Computed values

ordered PbS0.875Se0.125 (P2/m) (ε_biax = -0.75% in the (001) plane) was studied in DFT (PBEsol), where its V/N equals 26 Å³ per atom.
Measurements on unstrained Cu2O (Pn-3m) find a volume of 12.97 Å³/atom (diffraction). Within DFT (PBE), cuprite cuprous oxide (+2% [110] uniaxial strain) is found to have a V/N of 13 Å³ per atom.
C2 Hf1 Ta1 (P4/mmm) was studied in optB88-vdW, where its V/N equals 12 Å³ per atom.
Nb1 Se8 Ta1 Ti2 (C2/m) was studied in DFT (PBEsol), where its V/N equals 22 Å³ per atom.
Within DFT (PBEsol), CdZnSe2 (P3m1) is found to have a V/N of 25 Å³ per atom.
ordered Hf0.75Zr0.25O2 (P-42m) (+1% [001] uniaxial strain) was studied in PET-MAD-S 1.6 (machine-learned potential), where its V/N equals 11 Å³ per atom.
Cd1 O2 Sn1 (P4mm) was studied in PBE+D3(BJ), where its V/N equals 17 Å³ per atom.
Within PET-MAD-S 1.6 (machine-learned potential), Ir1 Ru1 Si4 (R-3m) (ε_biax = -0.5% in the (0001) plane) (remark: doubtful: it relaxed to a cell whose proportions differ from the given one's by over 8%) is found to have a V/N of 15 Å³ per atom.
Within r2SCAN meta-GGA, D022 vanadium trialuminide is found to have a V/N of 14 Å³ per atom.
C7 Nb1 Ta6 (R-3m) (under 9 GPa pressure) was studied in MACE-MPA-0 (machine-learned potential), where its V/N equals 11 Å³ per atom.
Within DFT (PBE), Mo1 N2 Ti1 (P-6m2) (-1.2% [1-100] uniaxial strain) is found to have a V/N of 10 Å³ per atom.
Ca1 Fe4 O8 Zn1 (R3m) (-1.5% [1-100] uniaxial strain) was studied in SevenNet-0 (machine-learned potential), where its V/N equals 12 Å³ per atom.